First-principles data

When a neutral O interstitial in ordered BeSe$_{0.5}$Te$_{0.5}$ [P-4m2, tetragonal] (32 atoms/cell) is calculated with DFT-HSE06, the calculated widest gap near the Fermi level is 2.269 eV and the calculated gap between filled and empty levels is 2.269 eV.

We ran sX-LDA on Ga$_4$NPAs$_2$ [I-42m, tetragonal] and found that its calculated widest gap near the Fermi level is 0.638 eV and its calculated gap between filled and empty levels is 0.638 eV.

When a Si dopant on an In site (site 2 of 2) in Y$_3$InO$_6$ [R-3, rhombohedral] (1/4 substitution) is calculated with DFT-PBEsol, the calculated widest gap near the Fermi level is 3.137 eV and the calculated gap between filled and empty levels is 0.000 eV. As measured, Y1.5In0.5O3 (alloy, Ia-3) has a band gap of 4.7 eV (film, UV-vis transmission).

When an Au dopant on a Ga site in chalcopyrite copper thiogallate [I-42d, tetragonal] (25% Au doping) is calculated with DFT-HSE06, the calculated widest gap near the Fermi level is 1.474 eV and the calculated gap between filled and empty levels is 0.000 eV. As measured, undoped CuGaS2 (chalcopyrite, I-42d) has a band gap of 2.43 eV (300 K).

When a Pb dopant on an Ag site in Ag$_3$VS$_3$Se [R3m, rhombohedral] (1/12 substitution) is calculated with RS-DDH, the calculated widest gap near the Fermi level is 1.884 eV, the calculated gap between filled and empty levels is 1.884 eV, the net spin moment of the cell is 1 μB and the largest spin moment on one atom is 0.982 μB.

When Sb substituting for Sn in MgSnF6 [R-3] (1 in 4) is calculated with DFT-HSE06, the calculated widest gap near the Fermi level is 4.460 eV, the calculated gap between filled and empty levels is 1.494 eV and the net spin moment of the cell is 1 μB.

We ran DD-r2SCANH on neutral antisite In on the Ga sublattice (site 2 of 2) in In$_2$Ga$_3$AlAs$_6$ [Pmm2, orthorhombic] (48 atoms/cell) and found that its calculated widest gap near the Fermi level is 1.122 eV and its calculated gap between filled and empty levels is 1.122 eV.

We ran DD-r2SCANH on BaCaRu2O8 [R-3] and found that its calculated widest gap near the Fermi level is 3.558 eV, its calculated gap between filled and empty levels is 3.558 eV and its largest spin moment on one atom is 0.992 μB.

When Li substituting for Zn (site 3 of 4) in BeZn4Te5 [R3m] (1 in 16) is calculated with DFT-HSE06, the calculated widest gap near the Fermi level is 2.478 eV and the calculated gap between filled and empty levels is 0.000 eV.

We ran HSE06+D3(BJ) on a Sb dopant on a Zr site in Hf$_2$ZrS$_2$Se$_4$ [P-3m1, trigonal] (1/4 substitution) and found that its calculated widest gap near the Fermi level is 0.628 eV.

We ran DFT-HSE06 on Ga substituting for Ge in ZnCr2GeO6 [R3] (1 in 4) and found that its calculated widest gap near the Fermi level is 3.610 eV, its calculated gap between filled and empty levels is 0.000 eV, its net spin moment of the cell is 23 μB and its largest spin moment on one atom is 2.886 μB.

We ran DD-PBE0 on ordered In$_{0.5}$Al$_{0.5}$Se [Cc, monoclinic] and found that its calculated widest gap near the Fermi level is 1.125 eV and its calculated gap between filled and empty levels is 1.125 eV.

We ran GW (G0W0 from r2SCAN) on a neutral missing S atom in LiCNS [Pnma, orthorhombic] (32 atoms/cell) and found that its calculated widest gap near the Fermi level is 6.377 eV and its calculated gap between filled and empty levels is 6.377 eV.

When a Mn dopant on an Y site in beta-YPS [C2/m, monoclinic] (1/6 substitution) is calculated with DFT-HSE06, the calculated widest gap near the Fermi level is 3.171 eV, the calculated gap between filled and empty levels is 3.171 eV, the net spin moment of the cell is 4 μB and the largest spin moment on one atom is 3.578 μB.

When a neutral H interstitial in YSc$_4$InN$_6$ [P-3m1, trigonal] (36 atoms/cell) is calculated with BEEF-vdW, the calculated widest gap near the Fermi level is 0.463 eV and the calculated gap between filled and empty levels is 0.000 eV.

When an Ag dopant on an Au site in ordered Rb$_{0.5}$K$_{0.5}$AuS [Amm2, orthorhombic] (25% Ag doping) is calculated with mBJ, the calculated widest gap near the Fermi level is 3.176 eV and the calculated gap between filled and empty levels is 3.176 eV.

We ran DFT-r2SCAN on AlBAs$_2$ [P1, triclinic] and found that its calculated widest gap near the Fermi level is 0.973 eV and its calculated gap between filled and empty levels is 0.973 eV.

We ran PBE0 on a Hf dopant on a Sn site in kesterite-type copper zinc tin selenide (1/4 substitution) and found that its calculated widest gap near the Fermi level is 1.714 eV and its calculated gap between filled and empty levels is 1.714 eV. As measured, undoped Cu2ZnSnSe4 (tetragonal (kesterite or stannite), I-4) has a band gap of 0.93 eV (300 K, spectroscopic ellipsometry).

We ran r2SCAN+rVV10 on a neutral missing In atom (site 2 of 2) in ScInO$_3$ [R3, rhombohedral] (40 atoms/cell) and found that its calculated widest gap near the Fermi level is 2.752 eV and its calculated gap between filled and empty levels is 0.717 eV.

When SrCa$_2$ZnO$_4$ [Cmcm, orthorhombic] is calculated with DFT-PBEsol, the calculated widest gap near the Fermi level is 3.028 eV and the calculated gap between filled and empty levels is 3.028 eV.

We ran DFT-HSE06 on a neutral missing Pb atom in BaPbHf$_2$O$_6$ [Amm2, orthorhombic] (40 atoms/cell) and found that its calculated widest gap near the Fermi level is 5.320 eV and its calculated gap between filled and empty levels is 0.000 eV.

When neutral antisite Ga on the In sublattice (site 1 of 2) in In$_2$Ga$_4$BP$_7$ [Cm, monoclinic] (28 atoms/cell) is calculated with DFT-r2SCAN, the calculated widest gap near the Fermi level is 1.063 eV and the calculated gap between filled and empty levels is 1.063 eV.

We ran DFT-r2SCAN on In substituting for Pt in Ca7CuPt2O12 [C2] (1 in 4) and found that its calculated widest gap near the Fermi level is 1.316 eV and its calculated gap between filled and empty levels is 0.469 eV.

When a neutral missing Mg atom (site 1 of 2) in ordered Mg$_{0.4}$Cd$_{0.6}$S [R3m, rhombohedral] (30 atoms/cell) is calculated with DFT-HSE06, the calculated widest gap near the Fermi level is 2.249 eV, the calculated gap between filled and empty levels is 0.060 eV, the net spin moment of the cell is 2 μB and the largest spin moment on one atom is 0.419 μB.

We ran r2SCAN-L on BeHg3Zn2Te6 [Cm] and found that its calculated widest gap near the Fermi level is 0.545 eV and its calculated gap between filled and empty levels is 0.545 eV.

When Nb substituting for Ga in chalcopyrite AgGaSe2 [I-42d] (1 in 8) is calculated with DFT-HSE06 (remark: doubtful), the calculated widest gap near the Fermi level is 0.617 eV. In experiments on undoped AgGaSe2 (I-42d), the band gap is 1.8 eV.

When an I dopant on a Se site in CaLa$_2$Se$_4$ [I-42d, tetragonal] (1/16 substitution) is calculated with DFT (LDA), the calculated widest gap near the Fermi level is 1.487 eV and the calculated gap between filled and empty levels is 0.000 eV.

We ran DFT-r2SCAN on a Te dopant on a Cl site in a sheet of ScOCl (scandium oxide chloride) (1/8 substitution) and found that its calculated widest gap near the Fermi level is 1.785 eV and its calculated gap between filled and empty levels is 0.788 eV.

When a neutral missing O atom (next to 6 Mg) in Mg$_3$VO$_4$ [Pm-3m, cubic] (32 atoms/cell) is calculated with DFT-HSE06, the calculated widest gap near the Fermi level is 3.239 eV, the calculated gap between filled and empty levels is 3.239 eV, the net spin moment of the cell is 0.000 μB and the largest spin moment on one atom is 2.604 μB.

When a Sb dopant on an Ag site (site 1 of 2) in Ag$_3$PSe$_4$ [Pmn2$_1$, orthorhombic] (1/12 substitution) is calculated with MS-PBEl, the calculated widest gap near the Fermi level is 1.084 eV and the calculated gap between filled and empty levels is 1.084 eV.

We ran DFT-HSE06 on neutral antisite W on the Cr sublattice in inverse trirutile Cr$_2$WO$_6$ (36 atoms/cell) (remark: not the ground state) and found that its calculated widest gap near the Fermi level is 0.595 eV, its calculated gap between filled and empty levels is 0.595 eV, its net spin moment of the cell is 20 μB and its largest spin moment on one atom is 2.612 μB.

We ran r2SCAN0 on a Se dopant on a Te site (site 4 of 4) in TiGeTe$_4$ [Cmc2$_1$, orthorhombic] (1/24 substitution) and found that its calculated widest gap near the Fermi level is 1.647 eV and its calculated gap between filled and empty levels is 1.647 eV.